First-principles data

formula  symmetry  case  functional  remark  result  observed
MoGaOCl4  C2  -  r2SCAN+rVV10  -  largest local magnetic moment (spin contribution) 0.845 μB  -
CrLi2OF5  Cm, #8  -  PBEsol+U  -  largest local magnetic moment (spin contribution) 1.198 μB  -
Cs2PuCl6  P-3m1  +2.4% biaxial strain in the (11-20) plane  DFT-PBEsol  -  largest local magnetic moment (spin contribution) 3.956 μB; E_strain 2.550 meV per atom; average in-plane stress (tensile positive) 0.507 GPa  -
CuAgF6  R-3, #148  under biaxial strain of +1.2% in the (11-20) plane  TASK  -  largest local magnetic moment (spin contribution) 0.917 μB  -
O  P42/mnm, #136  pressure: 3 GPa  rVV10  -  largest local magnetic moment (spin contribution) 0.812 μB  -
CaMn2P2  P-3m1  -1.5% uniaxial strain along [0001]  HISS  -  largest local magnetic moment (spin contribution) 4.572 μB  unstrained CaMn2P2 (P-3m1): ordered moment 4.2 μB (single crystal, for Mn, 6 K, single-crystal neutron diffraction)
Al2MnS2Se2  P1, #1  -  M08-HX  -  largest local magnetic moment (spin contribution) 4.511 μB  -
MgMn2O3  C2/m  -  WC  -  largest local magnetic moment (spin contribution) 4.371 μB  -
NiCuGe3O8  Cm, #8  -2.25% biaxial strain parallel to (100), zero out-of-plane strain  r2SCAN+rVV10  -  largest local magnetic moment (spin contribution) 1.664 μB; E_strain 17.16 meV per atom; average in-plane stress (tensile positive) -12.64 GPa  -
AuO2F6  P-1, #2  pressure: 2 GPa  rVV10  -  largest local magnetic moment (spin contribution) 0.320 μB  -
VB2F8  C2/m  -  DFT (r2SCAN)  -  largest local magnetic moment (spin contribution) 2.453 μB  -
TbNaO2  I41/amd, #141  under biaxial strain of -1% in the (001) plane  PBEsol+U  -  largest local magnetic moment (spin contribution) 5.888 μB  -
ilmenite TiNiO3  -  -1.5% axial strain in the [0001] direction  DFT (r2SCAN)  not the ground state  largest local magnetic moment (spin contribution) 1.653 μB; E_strain 1.619 meV per atom; stress along the uniaxial loading direction (positive for tension) -3.439 GPa  unstrained TiNiO3 (R-3): ordered moment 2.3 μB (for Ni, neutron diffraction)
VBa2O4  I4/mmm, #139  under biaxial strain of +1% in the (100) plane  hybrid DFT (HSE06)  -  largest local magnetic moment (spin contribution) 0.845 μB; E_strain 1.733 meV per atom; average in-plane stress (tensile positive) 1.807 GPa  -
Rh2Zn  Fd-3m, #227  at the lattice parameters of MgRh2  vdW-DF-cx  -  largest local magnetic moment (spin contribution) 0.000 μB  -
GaInMo2O8  Imm2, #44  -  hybrid DFT (HSE06)  -  largest local magnetic moment (spin contribution) 0.692 μB; enthalpy of mixing ΔH_mix from the I41md end members MoGaO4 and MoInO4 25.67 meV per atom  -
Ni3TeO6-type ScSbMn2O6  -  -  DFT (LDA)  not the ground state  largest local magnetic moment (spin contribution) 4.755 μB  ordered moment 4.62 μB (for Mn, 4 K, neutron powder diffraction)
Cr5TiSe6  P-31m, #162  -  hybrid DFT (HSE06)  doubtful  largest local magnetic moment (spin contribution) 3.711 μB  -
MoCrLa2O8  C2, #5  +2% axial strain in the [001] direction  hybrid DFT (HSE06)  -  largest local magnetic moment (spin contribution) 1.664 μB  -
stannite SnMnCu2S4  -  under biaxial strain of +0.5% in the (110) plane  DFT (r2SCAN)  -  largest local magnetic moment (spin contribution) 4.311 μB; E_strain 0.378 meV per atom; average in-plane stress (tensile positive) 0.609 GPa  unstrained SnMnCu2S4 (I-42m): ordered moment 4.28 μB (single crystal, for Mn, 2 K, single-crystal neutron diffraction)
WTiS2Te2  P-6m2, #187  -  HLE17  -  largest local magnetic moment (spin contribution) 0.208 μB  -
ScCrCu2O4  P2/m, #10  at the lattice parameters of Cu2CrGaO4  AM05  -  largest local magnetic moment (spin contribution) 2.617 μB  -
Ga2NiS4  C2/m, #12  -3% axial strain in the [010] direction  hybrid DFT (HSE06)  -  largest local magnetic moment (spin contribution) 1.547 μB  -
orthorhombic CuGeO3  Pmma  -  optB86b-vdW+U  not the ground state  largest local magnetic moment (spin contribution) 0.760 μB  -
V2HfO4  I41/amd, #141  -  r2SCAN+D3(BJ)  -  largest local magnetic moment (spin contribution) 2.127 μB  -
AgTiF6  P-1, #2  -  DFT (LDA)  -  largest local magnetic moment (spin contribution) 0.567 μB  -
NaFePb2O6  R3  -  DFT (r2SCAN)  -  largest local magnetic moment (spin contribution) 2.272 μB  -
ZnMnIn2F6  Fm-3m, #225  -  PBEsol+U  -  largest local magnetic moment (spin contribution) 4.535 μB  -
MgAu2Ce  Fm-3m, #225  -  PBEsol+SOC  -  largest local magnetic moment (spin contribution) 0.421 μB; maximum absolute site-resolved orbital moment m_orb 0.423 μB  -
MnSiO3  R-3, #148  under biaxial strain of +1.6% in the (0001) plane  OFR2  -  largest local magnetic moment (spin contribution) 4.433 μB  -
Ga2MnSe4  I-42m, #121  -  PBEsol0  -  largest local magnetic moment (spin contribution) 4.489 μB  Ga2MnSe4 (I-4): ordered moment 4.8 μB (for Mn, neutron powder diffraction at 4.2 and 3 K)
PdNiBr6  R-3  -  DFT (r2SCAN)  not the ground state  largest local magnetic moment (spin contribution) 1.422 μB  -